Compound	Space group	Case	lab value	Method	Remark	Maximum site-projected spin moment [μB]
Ba3UAgS6	R-3c	-	-	HSE06 hybrid DFT	-	1.231
Mn2GeS4	Fd-3m	-	Mn2GeS4 (orthorhombic, Pnma): ordered moment = 4.7 μB (for Mn, 4.2 K)	HSE12s	-	4.578
MoO2	Fm-3m	-	-	DFT-LDA	-	0.000
MgCr2O4	I41/amd	-	ordered moment = 2.08 μB (for Cr, neutron diffraction)	revTPSS	-	2.745
Cs2RbFeF6	Fm-3m	-	-	r2SCAN meta-GGA	-	4.264
Bi12SnO20	I23	point defect P_O (3-fold site), 1 in 20	-	r2SCAN meta-GGA	doubtful	0.577
Sr2ScRuO6	C2/m	-	Sr2ScRuO6 (P21/c): ordered moment = 1.97 μB (for Ru, 3 K, neutron powder diffraction)	r²SCAN+D3(BJ)	not the ground state	1.765
Rb2NaCrF6	Fm-3m	(110) surface, 5.9 Å film	-	DFT (PBEsol)	-	2.446
MnFe2F8	I-42m	(110) surface, 10.0 Å film	-	r2SCAN meta-GGA	not the ground state; doubtful: the result may have an error that comes from the set-up or the analysis	4.461
ScMnF5	C2/c	-	-	r²SCAN+rVV10	-	4.348
HoH2O2Cl	P21/m	(010) surface, 3.6 Å film	-	HLE17	-	3.715
Cs2TlVF6	-	(110) film, about 13 Å thick, with H for the outermost F	-	r2SCAN meta-GGA	doubtful: the cell isn't fully relaxed	1.635
CaNiO3	I4/mcm	(100) surface, 7.6 Å film	-	HSEsol	-	1.059
NaCrSe2	P-3m1	-	NaCrSe2 (R-3m): ordered moment = 2.36 μB (for Cr, powder neutron diffraction)	TASK	-	3.490
Sc3RhCo2	P4/mmm	(101) surface, 8.9 Å film	-	DFT (PBEsol)	-	0.679
Ca2Co3O8	C2/m	-	-	HSE06 hybrid DFT	-	0.936
NiNbO4	I41md	-	-	HISS	-	1.051
TlGeVCl6	P312	-	-	GAM	-	2.143
Rb2Co2NiS4	Fmmm	(110) surface, 7.3 Å film	-	r²SCAN+rVV10	-	1.743
MnO2	I4/m	-	MnO2 (rutile, P42/mnm): ordered moment = 2.34 μB (for Mn, neutron scattering)	HSE06 hybrid DFT	not the ground state	2.768
Zn2VO4	Imma	-	-	N12	-	0.965
TbHO2	P21/m	(010) surface, 7.3 Å film	-	DFT (PBEsol)	-	5.836
A-type Tb2O3	-	-	-	r2SCAN meta-GGA	-	5.837
NiCl2	P63mc	sheet, 2 layers	-	TASK	-	1.592
Rb2OsF6	Fm-3m	-	-	r²SCAN+D3(BJ)-ATM	-	1.181
infinite-layer LaNiO2	-	-	-	HSE06 hybrid DFT	-	0.979
Ir2BiO6	P-31m	-	-	HISS	not the ground state	0.773
MoW3ReS9Te	Cm	-	-	HSEsol	-	0.724
Ta2NbSbO10	Cm	point defect N_O (site 2 of 8), 10% N	-	DFT (PBEsol)	doubtful: two programs disagree under PBEsol	0.514
trirutile Cr2WO6	-	(100) surface, 9.1 Å film	-	DFT (PBEsol)	not the ground state	2.423
VO2	Pbca	-	-	DFT (PBEsol)	-	0.863
KY2MnO5	Immm	-	-	HSE06 hybrid DFT	-	3.373